{"formula": "SrBi2F8", "sg": "#166", "xc": "PBE0", "net magnetization [μB/atom]": 0.00}
{"formula": "Mn2Cr3S6", "sg": "#12", "xc": "r2SCAN", "calculated density [g/cc]": 3.94, "energy above the convex hull of competing phases [meV atom⁻¹]": 68, "cohesive energy (E_coh) [eV per atom]": 4.16, "total DOS at the Fermi energy [per eV per atom]": 0.29}
{"formula": "Na2Pd", "sg": "#140", "case": "ISPIN = 1", "xc": "PBE", "formation energy per atom [eV per atom]": -0.10}
{"formula": "Ti3NbCo2", "sg": "#42", "xc": "PBE", "computed band-gap energy [eV]": 0.00}
{"formula": "BaCoO3", "sg": "P63/mmc", "xc": "r2SCAN", "calculated density [g/cc]": 6.60, "energy above the convex hull of competing phases [meV atom⁻¹]": 96, "cohesive energy (E_coh) [eV per atom]": 5.01, "total DOS at the Fermi energy [per eV per atom]": 0.72, "experiment": "BaCoO3 (BaNiO3 type, P63/mmc): density = 6.1 g/cm³"}
{"formula": "CuNCl", "sg": "#55", "xc": "r2SCAN+rVV10", "net magnetization [μB/atom]": 0.00}
{"formula": "monopotassium arsenate", "sg": "#108", "xc": "r2SCAN+rVV10", "atomic volume [A^3/atom]": 13.5}
{"formula": "caesium hydride", "sg": "#191", "xc": "r2SCAN+rVV10", "atomic volume [A^3/atom]": 32.5, "experiment": "CsH (Fm-3m): volume = 32.40 Å³/atom (diffraction)"}
{"formula": "LiOH", "sg": "P63mc", "xc": "r2SCAN+rVV10", "atomic volume [A^3/atom]": 8.8, "experiment": "LiOH (P4/nmm): volume = 9.08 Å³/atom (diffraction)"}
{"formula": "NaHg3O3Cl", "sg": "R-3", "xc": "r2SCAN+rVV10", "calculated density [g/cc]": 7.85, "cohesive energy (E_coh) [eV per atom]": 2.42}
{"formula": "CaMg2Pt", "sg": "#63", "xc": "PBE", "atomic volume [A^3/atom]": 23.0}
{"formula": "silver indium ditelluride", "sg": "#65", "xc": "r2SCAN+rVV10", "formation energy per atom [eV per atom]": -0.27, "experiment": "AgInTe2 (I-42d): formation enthalpy = -123 kJ/mol, or -0.3187 eV/atom"}
{"formula": "Ta4CoSi", "sg": "#124", "xc": "r2SCAN", "shear modulus μ [GPa]": 135, "Young's modulus [GPa]": 339}
{"formula": "CdPt(BO3)2", "sg": "R-3", "xc": "r2SCAN+rVV10", "net magnetization [μB/atom]": 0.00}
{"formula": "CuNiO(SO4)", "sg": "#15", "xc": "a study of an altermagnet's splitting in HSE06 (with r2SCAN's k-mesh correction)", "remark": "from a coarse k-mesh", "HSE06 mean altermagnetic band splitting [eV]": 0.113}
{"formula": "Li2AgAs", "sg": "#194", "xc": "PBE", "atomic volume [A^3/atom]": 17.4}
{"formula": "MgAlPSe", "sg": "#31", "xc": "r2SCANh", "formation energy per atom [eV per atom]": -1.06}
{"formula": "NiCr2TcO6", "sg": "#146", "xc": "r2SCAN+U", "atomic volume [A^3/atom]": 10.1}
{"formula": "KCo2Se2", "sg": "#139", "xc": "r2SCAN", "net magnetization [μB/atom]": 0.24}
{"formula": "boron nitride", "sg": "#42", "xc": "HSE06", "computed band-gap energy [eV]": 4.57, "experiment": "BN (hexagonal, P63/mmc): band gap = 6.0 eV"}
{"formula": "MgBe2Al(PO4)3", "sg": "C2", "xc": "HSE06", "formation energy per atom [eV per atom]": -2.65}
{"formula": "KTlAg2S2", "sg": "#129", "xc": "r2SCAN", "formation energy per atom [eV per atom]": -0.53}
{"formula": "germanium", "sg": "#187", "xc": "r2SCAN", "calculated density [g/cc]": 5.24, "energy above the convex hull of competing phases [meV atom⁻¹]": 122, "cohesive energy (E_coh) [eV per atom]": 3.76, "total DOS at the Fermi energy [per eV per atom]": 0.22, "experiment": "Ge (Fd-3m): density = 5.323 g/cm³ (at STP), cohesive energy = 3.87 eV per atom (0 K)"}
{"formula": "InGa4BiSb4", "sg": "I-4", "xc": "r2SCAN+rVV10", "formation energy per atom [eV per atom]": -0.16}